Computed values

Within WC, Hf4Cr2IrRh (P4/mmm) is found to have a total magnetic moment per atom of 0.20 μB per atom.

tetragonal Ag2FeCuAs2O8 (P-4, tetragonal) was studied in PBEsol+SOC, where its total magnetic moment per atom equals 0.31 μB per atom.

tetragonal FeNi2Ag (P4/mmm, tetragonal) (constrained to the FePd2Ag lattice) was studied in PBEsol, where its total magnetic moment per atom equals 1.02 μB per atom.

Within GAM, rhombohedral AgNi2IO6 (R3, rhombohedral) ((0001) biaxial strain, ε = +1%) (remark: not the ground state) is found to have a total magnetic moment per atom of 0.40 μB per atom.

rhombohedral Co3Zn4 (R-3m, rhombohedral) (constrained to the Ir3Zn4 lattice) was studied in r2SCAN (remark: doubtful: a control may not isolate what it is meant to, or may not be quite as described), where its total magnetic moment per atom equals 0.70 μB per atom.

Within HSE06, hexagonal PuGa2 (P6/mmm, hexagonal) (remark: doubtful: it relaxed to a cell whose proportions differ from the given one's by over 8%) is found to have a total magnetic moment per atom of 1.88 μB per atom.

Within LDA, tetragonal Zn2CrSe4 (P-42m, tetragonal) is found to have a total magnetic moment per atom of 0.29 μB per atom.

Within vdW-DF2, orthorhombic IrIn2BiO8 (Cmmm, orthorhombic) (+1.6% biaxial strain in (001), no Poisson relaxation) is found to have a total magnetic moment per atom of 0.14 μB per atom.

Within AM05, hexagonal Cr4AlN3 (P6_3/mmc, hexagonal) is found to have a total magnetic moment per atom of 0.99 μB per atom.

tetragonal Mn2CoNi9 (P4/mmm, tetragonal) was studied in TM, where its total magnetic moment per atom equals 1.19 μB per atom.

Pt3Ni2 (P-1) (spins ferromagnetic) was studied in LDA, where its total magnetic moment per atom equals 0.43 μB per atom.

Within LDA, B20-type manganese monogermanide ((111) biaxial strain, ε = +2%) is found to have a total magnetic moment per atom of 1.01 μB per atom. In experiments on unstrained MnGe (B20, P213), the saturation moment per atom is 0.95 μB (in a saturating field, 5 K, approximate; field-induced technical saturation above about 13 T, helimagnet, magnetization curves).

USb (Fm-3m) was studied in HSE06, where its total magnetic moment per atom equals 1.49 μB per atom.

orthorhombic NiAg (Pmma, orthorhombic) was studied in PBEsol, where its total magnetic moment per atom equals 0.13 μB per atom.

Within r2SCAN, cubic MnGa4 (Im-3m, cubic) (+3% [110]/[001] shear strain) (remark: not the ground state) is found to have a total magnetic moment per atom of 0.17 μB per atom.

Within PBEsol, tetragonal Mn2Ga5 (P4/mbm, tetragonal) (pressurized to 12 GPa) is found to have a total magnetic moment per atom of 0.51 μB per atom. In experiments on Mn2Ga5 (P4/mbm) at ambient pressure, the saturation moment per atom is 0.3871 μB (magnetisation measurement).